## Cd1 K4 P2 [#166]
r²SCAN results
ρ_calc: 2.17 g cm⁻³
E_compound − E_competing phases: -68 meV per atom
cohesive energy per atom: 2.08 eV atom⁻¹

## Ba16 Co15 Mn1 O48 [#2]
r2SCAN+U results
remark: the magnetic order is undecided
largest local moment: 2.54 μ_B
magnetisation μ_0M: 0.00 T

## ordered Zr0.5Ti0.5Te2 [#10], (001) facet
optB86b-vdW results
γ_surf: 0.23 J/m²

## neodymium metaphosphate [#20]
HSE06 results
remark: 4f levels left out
calculated direct band gap: 7.51 eV

## K1 Sc1 Te3 Zn1 [#63], (010) facet
r²SCAN results
γ_surf: 0.21 J/m²

## Ca1 P2 Pd2 [#139]
r2SCAN+rVV10 results
B_0: 127 GPa

## B2 Co1 Cu2 O6 [#14]
r2SCANh results
remark: the magnetic order is undecided
largest local moment: 2.63 μ_B
magnetisation μ_0M: 0.00 T
ferromagnetic stabilization energy relative to the lowest competing magnetic order: -4 meV per magnetic atom

## γ-GaSe [R3m]
r2SCAN+rVV10 results
volume: 24.5 A^3/atom
measured: GaSe (P63/mmc): volume = 24.24 Å³/atom (diffraction)

## epsilon-Ag3Sn [Pmmn]
PBEsol results
ρ_calc: 10.11 g cm⁻³
E_compound − E_competing phases: -17 meV per atom
density of states at the Fermi level: 0.27 per eV per atom
measured: density = 9.83 g/cm³ (aged filings)

## La3Pd3Al [Cmcm]
r²SCAN results
G-modulus: 13 GPa
Young's modulus E: 37 GPa

## Cu2BeGeTe4 [I-4]
r²SCAN results
calculated band gap: 0.16 eV

## Ag24 Pd1 Sn7 [#44]
r²SCAN results
magnetic moment: 0.00 μB per atom

## Fe4Pd5 [I4/mmm]
r²SCAN results
largest local moment: 3.30 μ_B
magnetisation μ_0M: 1.34 T
absolute value of the spin polarization at E_F: 71 %
ferromagnetic stabilization energy relative to the lowest competing magnetic order: 32 meV per magnetic atom

## Hg2 S3 Zn1 [#36], (100) facet
HSE06, as a correction to r2SCAN+rVV10 results
IP (HSE06): 6.27 eV
electron affinity χ of the lowest-energy surface calculated with HSE06: 4.98 eV

## Hg3 Mo2 O9 [#11]
HSE06 results
ε_s: 6.9

## monoclinic GaAlO3 [C2/m]
HSE06 results
calculated direct band gap: 5.25 eV
measured: GaAlO3 (alloy, R-3c): band gap = 6.45 eV (film, XPS energy-loss onset)

## NbMo [Pm-3m]
r²SCAN results
ρ_calc: 9.40 g cm⁻³
E_compound − E_competing phases: -2 meV per atom
cohesive energy per atom: 6.16 eV atom⁻¹
density of states at the Fermi level: 0.55 per eV per atom

## Bi3Te2S [P-3m1], Pb on Bi's site
a hydrogen-like model (on r2SCAN+rVV10's band mass) results
remark: a hydrogen-like estimate
HSE06 defect acceptor level above the VBM: 0.00 eV
HSE06 trap depth of the deepest defect level, relative to the nearest band edge: 0.00 eV

## Al1 Mg2 Pt1 [#194]
r²SCAN results
magnetic moment: 0.00 μB per atom

## Nb1 O4 Ru1 [#65]
r²SCAN results
volume: 11.3 A^3/atom

## Hg1 Se3 Zn2 [#9], neutral zinc vacancy, Zn-rich conditions
r2SCAN+rVV10 results
E_form: 3.23 eV

## As2 S3 Sb4 [#164]
HSE06+D3 results
calculated direct band gap: 0.51 eV
calculated E_gap with SO coupling: 0.18 eV
ρ_calc: 5.89 g cm⁻³
E_compound − E_competing phases: 117 meV per atom

## Ba7Ca2Mn5O20 [R-3m]
r2SCAN+U results
volume: 14.8 A^3/atom

## Ge2 Pt3 [#63], (130) facet
PBEsol results
γ_surf: 1.14 J/m²

## Ca1 Os2 P2 [#139]
r2SCAN+rVV10 results
ΔE_f: -0.73 eV atom⁻¹

## Mo1 Pt5 [#12]
r²SCAN results
volume: 15.2 A^3/atom

## BeCN2 [I-4m2]
r²SCAN results
ρ_calc: 2.15 g cm⁻³
E_compound − E_competing phases: 57 meV per atom
cohesive energy per atom: 5.78 eV atom⁻¹

## Fe3 Mn1 O5 [#63]
r2SCAN+U results
ΔG_OH*: 0.64 eV
overpotential for water oxidation to O₂: 0.86 V
Gibbs free energy change for converting adsorbed OH to adsorbed O: 2.09 eV
unsigned offset of the step free energy ΔG(OH → O) from 1.6 eV: 0.49 eV

## Ga8 In7 Mo1 Sb16 [#121]
r2SCAN+rVV10 results
volume: 31.2 A^3/atom

## Ag1 Te2 [#205], (201) facet
r2SCAN+rVV10 results
γ_surf: 0.48 J/m²

## Mo2Co3Si [P63/mmc], (11-21) surface, no spin
PBEsol results
γ_surf: 3.22 J/m²

## rhombohedral tetraaluminium tricarbide [#166], anion: C
r²SCAN results
ΔE_rxn for hydrolytic decomposition yielding CH4: -3.09 eV per H₂O